DFT results

According to GGA-PBE, CGe2Si2 (R3m, rhombohedral) (at 1 GPa) has a theoretical energy gap of 0.0 eV.

At the SCAN level, ZrSe2 (P6_3/mmc, hexagonal) shows a theoretical energy gap of 0.0 eV. In the lab, ZrSe2 (P-3m1) shows a band gap of 1.12 eV (single crystal, optical absorption).

At the GGA-PBEsol level, HfSi4CGe4 (R3m, rhombohedral) (at 5 GPa) shows a theoretical energy gap of 0.0 eV.

According to GGA-PBEsol, spinel CaY2S4 has a theoretical energy gap of 2.4 eV.

According to LDA+SOC, ordered GaP0.5As0.5 (Pmn2_1, orthorhombic) (+2% biaxial strain in the (001) plane, other dimensions held) has a theoretical energy gap of 0.5 eV. When unstrained GaP0.5As0.5 (alloy, F-43m) is measured, the band gap is 2.05 eV.

According to DFT-LDA, HfGeO4 (P-4m2) (at 4 GPa) has a theoretical energy gap of 0.9 eV.

At the DFT-LDA level, a sheet of PbGeS2Se2 (+1.6% biaxial strain in its plane) shows a theoretical energy gap of 0.0 eV.

At the HSE06@PBE level, ordered GaTe0.25Se0.75 (P3m1, trigonal) (+2.25% shear strain between [1-100] and [0001]) shows a theoretical energy gap of 1.1 eV.

According to MS2, CuTe (Fm-3m, cubic) has a theoretical energy gap of 0.0 eV.

At the GGA-PBE level, HfSrBr2 (P-3m1, trigonal) (on the lattice of SrHfI2) shows a theoretical energy gap of 0.0 eV.

According to HSE06@PBE, Al3Ga3InSb7 (Cm, monoclinic) has a theoretical energy gap of 1.1 eV.

According to r2SCAN meta-GGA, wurtzite InAs (P63mc) (at 1 GPa) has a theoretical energy gap of 0.2 eV. In experiments on InAs (wurtzite, P63mc), the band gap is 0.44 eV (nanostructure, 300 K, polarized photocurrent spectroscopy).